Computed values

orthorhombic Cu3Nb4 (#65), Fe_{Cu} defect, 1 out of 12 by HSE06 → substitution energy E_sub 1.41 eV
orthorhombic Ir3Mo2PtW2 (#25), neutral Pt_{Mo} defect, periodic cell with 32 atoms by r²SCAN+SOC → mean density of states in a window of roughly ±0.4 eV centred on E_F 0.553 states/eV per atom
trigonal In8S2Se5Te (#156), neutral Va_{In} defect (site 7 of 8), periodic cell with 48 atoms by rVV10 → calculated HOMO-LUMO gap 0.000 eV
orthorhombic In2S3 (#55), Se_{S} defect (site 2 of 3), 1 out of 24 by rVV10 → substitution energy E_sub 0.29 eV
trigonal S5TeZr3 (#157), 2D slab, 2 monolayers by HSE06+D3 → calculated E_gap 1.47 eV
tetragonal CuHf4Rh (#123) by PET-OMAD-S (machine-learned potential) (remark: without LO-TO splitting) → highest phonon wavenumber at q = 0 (without LO–TO splitting) 165 1/cm
Tl2MnCl6 (Fm-3m) by vdW-DF-cx → largest local magnetic moment (spin contribution) 2.684 μ_B
monoclinic AgF5Se (#9) by r2SCAN → average high-frequency dielectric constant 2.639, long-wavelength index of refraction (isotropic average) 1.625
monoclinic Mg3N8Si3Y2 (#6), neutral Va_{N} defect (site 4 of 6), periodic cell with 32 atoms by HSE06 → calculated largest gap near E_F 1.097 eV, calculated HOMO-LUMO gap 0.000 eV
triclinic CO4Si (#1) by mBJ (remark: doubtful) → harmonic average of the effective mass of holes over crystal directions 5.657 mₑ
monoclinic S7SeVW3 (#6) by rSCAN → mean density of states in a window of roughly ±0.4 eV centred on E_F 0.277 states/eV per atom
tetragonal Co2FeNi4Pt (#99), neutral Va_{Ni} defect (next to 4 Co, 4 Ni and 4 Pt), 32-atom supercell, referenced to the pure elements by optPBE-vdW (remark: doubtful: it includes the strain energy of another functional's geometry) → energy of formation 1.16 eV
Rb4OBr2 (I4/mmm), (100) surface, 5.4 Å film by HSE06 → calculated minimum direct energy gap 1.894 eV
rhombohedral Br2CsKO8 (#166) by LAK (remark: doubtful) → harmonic average of the effective mass of holes over crystal directions 6.989 mₑ
tetragonal AlCd2LiSe4 (#82), Sn_{Al} defect, 1 out of 5 by HSE06 (remark: doubtful: it includes the strain energy of another functional's geometry) → substitution energy E_sub 2.44 eV
monoclinic CdHgSe4Zn2 (#6), neutral Va_{Se} defect (next to 2 Cd, 1 Hg and 1 Zn), 32-atom supercell, referenced to the pure elements by AM05 (remark: doubtful: it includes the strain energy of another functional's geometry) → energy of formation 1.53 eV
cubic AgAt (#216), (110) face, 7.0 Å thick film by r2SCAN → electron affinity 3.73 eV
tetragonal BaCuFSe (#129), Cl_{F} defect, 1 out of 8 by HSE06 → calculated largest gap near E_F 2.486 eV, calculated HOMO-LUMO gap 2.486 eV; vs measured: undoped BaCuFSe (P4/nmm): band gap = 3.0 eV (optical measurement)
tetragonal Pd12VW2 (#87) by PBEsol → heat of formation -0.16 eV/atom
monoclinic Co2La6N (#12), (010) face, 3.8 Å thick film by PBEsol → average nearest-neighbour interatomic distance 2.385 angstrom, film thickness (nucleus to nucleus) 2.260 angstrom, minimum atomic pair distance r_min 2.273 angstrom
orthorhombic AsCoMg (#62), (110) face, 10.1 Å thick film by MACE-MPA-0 (machine-learned potential) → E_surf 1.23 J m-2
La2NiTiO6 (P21/c) by HSE06 → largest local magnetic moment (spin contribution) 1.737 μ_B; vs measured: ordered moment = 2.05 μB (for Ni, 1.5 K, neutron powder diffraction)
rhombohedral Al3Ca2Rh (#166), neutral Ca_{Al} defect, periodic cell with 24 atoms by HSE12s+SOC → mean density of states in a window of roughly ±0.4 eV centred on E_F 0.413 states/eV per atom
monoclinic CuPdTe4 (#10), P_{Te} defect (next to 1 Cu and 2 Pd), 1 out of 32 by r2SCAN → lattice parameter a 5.253 angstrom, lattice constant b 3.995 angstrom, cell parameter along the c axis 7.160 angstrom, ⟨d_NN⟩ (dopant site, 3-fold coordination) 2.490 angstrom, relative change in volume per atom -0.461 %